* red lead (Pb3O4), Bi-on-Pb substitution (6-fold site), 1 in every 12 substituted: r²SCAN+rVV10 calculated widest gap near the Fermi level 0.459 eV, calculated gap between filled and empty levels 0.000 eV [experiment: undoped Pb3O4 (red lead, P42/mbc): band gap 2.14 eV]
* Hf4InTe8 (space group R-3m), neutral In vacancy, 52-atom cell: r²SCAN+rVV10 density of states within about 0.4 eV of the Fermi level 0.304 states/eV per atom
* Ti2IrGe2 (space group P4/mnc, #128): HSE06 density of states within about 0.4 eV of the Fermi level 0.467 states/eV per atom
* HfSnS2Se2 (space group P2/m): rev-vdW-DF2 density of states within about 0.4 eV of the Fermi level 0.256 states/eV per atom
* Sr2Rh3Pt (space group R-3m, #166): r2SCAN lattice constant a 5.439 Å, lattice constant c 13.45 Å
* HfPdZn4 (space group P6/mmm, #191), neutral B interstitial defect, supercell size: 36 atoms, reference: pure elements: r²SCAN+SOC (remark: doubtful: it includes the strain energy of another functional's geometry) defect formation energy 1.05 eV
* Sn5S2Se8 (space group C2/m), sheet, 2 layers: MACE-MPA-0+D3(BJ) (machine-learned potential) cleavage energy 0.38 J/m²
* Ag2RhBr6 (space group P-31m, #162): rVV10 density of states within about 0.4 eV of the Fermi level 0.791 states/eV per atom
* Pt2AuCu5 (space group I4/mmm, #139), Zn-on-Cu substitution (next to 8 Cu and 4 Pt), 1 in every 20 substituted: r2SCAN density of states within about 0.4 eV of the Fermi level 0.364 states/eV per atom
* RuCoCu2Al5(010) slab (space group Imm2, #44), 18.5 Å thick: r2SCAN (remark: doubtful) work function 4.35 eV
* ordered AgTe0.5SSe0.5(010) slab (space group Cmc21, #36), 8.4 Å thick: LDA calculated smallest direct gap 1.408 eV
* La2Ni4P3(100) slab (space group I-4m2, #119), 5.9 Å thick: HSE06 (remark: doubtful: it includes the strain energy of another functional's geometry) surface energy 1.53 J/m²
* Ga2BP3 (space group Cm, #8): r2SCAN shortest distance between two atoms 1.998 Å
* K2CdSnS4(100) slab (space group I-42m, #121), 15.4 Å thick: SCAN (remark: doubtful: it includes the strain energy of another functional's geometry) surface energy 0.26 J/m²
* Ru3Co(10-10) slab (space group P63/mmc, #194), 9.1 Å thick: PBEsol net moment 0.20 μB per atom
* Cs2HgF6 (space group Fm-3m, #225), neutral F-site vacancy, supercell size: 36 atoms, reference: pure elements: PET-MAD-S 1.6 (machine-learned potential) defect formation energy 0.69 eV
* chalcopyrite AgAlS2 (space group I-42d, #122), Pb-on-Al substitution, 1 in every 8 substituted: r2SCAN substitution energy 3.24 eV
* TiNb2WAl12 (space group Cmm2, #35), neutral W antisite on the Nb site (site 2 of 2), 48 atoms/cell: r²SCAN-L density of states within about 0.4 eV of the Fermi level 0.224 states/eV per atom
* alpha-PbO2-type GeO2 (space group Pbcn): r2SCAN volume 9.2 Å³ per atom [experiment: GeO2 (P42/mnm): volume 9.26 Å³/atom (diffraction)]
* CaCuSb(11-20) slab (space group P63/mmc, #194), 8.8 Å thick: HLE17 electron affinity 3.65 eV
* WGe2 (space group Cmcm, #63): PBEsol density of states within about 0.4 eV of the Fermi level 0.394 states/eV per atom
* Mg3BN3(110) slab (space group P4/mmm, #123), 8.7 Å thick: HSE06 ionization potential 4.37 eV
* Ta2Te3 (space group P21/m, #11): r²SCAN+D3(BJ)+SOC density of states within about 0.2 eV of the Fermi level 0.330 states/eV per atom
* Ba2Se3(110) slab (space group I41md, #109), 12.8 Å thick: r²SCAN+SOC (remark: doubtful: it includes the strain energy of another functional's geometry) surface energy 0.39 J/m²